{"formula": "orthorhombic GePt2Si", "sg": "Pmc21", "xc": "GGA-PBEsol", "volume [Å³ per atom]": 15.8}
{"formula": "trigonal CHfSiSn", "sg": "P3m1", "xc": "DFT-LDA", "volume [Å³ per atom]": 17.2}
{"formula": "tetragonal GePdRu", "sg": "P4/nmm", "case": "+3% (001) biaxial strain", "xc": "GGA-PBE", "volume [Å³ per atom]": 16.0}
{"formula": "cubic In2S4Zn", "sg": "Fd-3m", "xc": "GGA-PBEsol", "volume [Å³ per atom]": 21.2, "expt.": "volume = 21.21 Å³/atom (diffraction)"}
{"formula": "Ti5TaC4", "sg": "P3m1", "xc": "r2SCAN+rVV10", "volume [Å³ per atom]": 12.4}
{"formula": "cubic LiMn2Te4", "sg": "Fd-3m", "case": "ferromagnetic", "xc": "GGA-PBE", "volume [Å³ per atom]": 27.0}
{"formula": "FeTaS4", "sg": "Cmmm", "case": "-0.5% biaxial strain in the (001) plane", "xc": "SevenNet-l3i5 (machine-learned potential)", "volume [Å³ per atom]": 17.5}
{"formula": "D022 Al3Nb", "xc": "r²SCAN", "volume [Å³ per atom]": 15.7}
{"formula": "orthorhombic Pb3Si5", "sg": "Pmm2", "case": "ε_[100] = -0.5%, uniaxial", "xc": "r²SCAN", "volume [Å³ per atom]": 26.8}
{"formula": "rhombohedral HfO4Zr", "sg": "R-3m", "xc": "MACE-MPA-0 (machine-learned potential)", "volume [Å³ per atom]": 11.2}
{"formula": "Cd4SSeTe2", "sg": "Pm", "xc": "GGA-PBEsol", "volume [Å³ per atom]": 30.8}
{"formula": "orthorhombic Cd2Se4TeZn3", "sg": "Imm2", "case": "+1.5% (001) biaxial strain", "xc": "PET-OMAD-S+D3(BJ) (machine-learned potential)", "volume [Å³ per atom]": 25.1}
{"formula": "In5AlN6", "sg": "P31m", "xc": "r2SCAN+D3(BJ)-ATM", "volume [Å³ per atom]": 14.5}
{"formula": "tetragonal Al2LaO6Y", "sg": "I-42m", "xc": "SevenNet-l3i5 (machine-learned potential)", "volume [Å³ per atom]": 10.8}
{"formula": "orthorhombic HfO8Zr3", "sg": "Pmm2", "case": "ε_[001] = +2%, uniaxial", "xc": "GGA-PBEsol", "volume [Å³ per atom]": 11.2}
{"formula": "monoclinic Al2GaInP4", "sg": "Cm", "xc": "GGA-PBE", "volume [Å³ per atom]": 22.1}